| Formula | Space group | System | measured | Theory | Remark | Electron affinity [eV] |
|---|---|---|---|---|---|---|
| monoclinic GaScO3(001) surface | C2/c | 5.3 Å film | - | HSE06 hybrid DFT | - | 2.69 |
| monoclinic HgRbSbSe3(001) surface | P21/c | 4.2 Å film | - | HSE06 hybrid DFT | - | 3.30 |
| monoclinic Bi3PS3(010) surface | P21/m | 8.1 Å film | - | DFT-LDA | - | 4.40 |
| monoclinic ZnLiRbO2(110) surface | C2/m | 12.7 Å film | - | r2SCAN+D3(BJ) | - | 1.29 |
| AgNO3 | P21212 | (001) surface, 5.1 Å film | - | r2SCAN+SOC | - | 4.11 |
| orthorhombic silver thiogallate(100) surface | Pmn21 | 7.8 Å film | - | v2-sregTM | - | 4.10 |
| rhombohedral Al2ScYN4(11-20) surface | R3m | 7.8 Å film | - | GGA-PBEsol | - | 2.61 |
| BaLaNO | Pca21 | (100) surface, 7.4 Å film | - | optB88-vdW | - | 0.66 |
| rhombohedral In2SrP2(11-20) surface | R-3m | 4.1 Å film | - | WC | - | 2.38 |
| hexagonal zirconium diselenide | P63mc | two-dimensional structure, 3 layers | ZrSe2 (P-3m1): electron affinity 5.02 eV ((001) face, photoemission threshold minus known band gap) | r2SCAN+rVV10 | doubtful | 5.29 |
| tetragonal MoFr2OCl5(100) surface | I4mm | 10.9 Å film | - | r2SCAN meta-GGA | - | 4.53 |
| orthorhombic ZnMgO2(010) surface | Pmc21 | 16.8 Å film | - | r2SCAN meta-GGA | - | 3.06 |